At the PET-OMat-S (machine-learned potential) level, CrTi2CN2 (Fmm2, orthorhombic) (external pressure of 12 GPa) shows a volume per atom of 9.1 A^3/atom.
At the HSE06 hybrid DFT level, K3NaAg2SbBi (Imm2, orthorhombic) shows a volume per atom of 33.7 A^3/atom.
According to GGA-PBEsol, ordered PbTe0.75Se0.25 (Pm-3m, cubic) has a volume per atom of 32.0 A^3/atom.
At the rVV10 level, C5H3I2N (Fmm2, orthorhombic) (external pressure of 1 GPa) shows a volume per atom of 14.8 A^3/atom. In the lab, C5H3I2N (Fmm2) at ambient pressure shows a volume of 16.30 Å³/atom (148 K, diffraction).
At the PET-OMat-S (machine-learned potential) level, Ti2WZrSi4 (Pmmm, orthorhombic) shows a volume per atom of 15.5 A^3/atom.
At the PET-OMat-S (machine-learned potential) level, ruthenium monosilicide (P4/nmm, tetragonal) shows a volume per atom of 13.4 A^3/atom.
At the MACE-MPA-0 (machine-learned potential) level, stannite HgCu2SiTe4 (external pressure of 3 GPa) shows a volume per atom of 27.5 A^3/atom.
According to GGA-PBEsol, Al3Pd7 (C2/m, monoclinic) has a volume per atom of 14.2 A^3/atom.
According to r2SCAN meta-GGA, BiCsH (C2/m, monoclinic) has a volume per atom of 37.4 A^3/atom.
According to PET-OMat-S (machine-learned potential), Al6Cu (C2/m, monoclinic) (external pressure of 15 GPa) has a volume per atom of 13.7 A^3/atom.
At the DFT-LDA level, rock salt uranium monobismuthide shows a volume per atom of 29.6 A^3/atom. In experiments on it, the volume is 32.22 Å³/atom (diffraction).
According to GGA-PBEsol, Pd9CoSn2 (P4/mmm) has a volume per atom of 15.1 A^3/atom.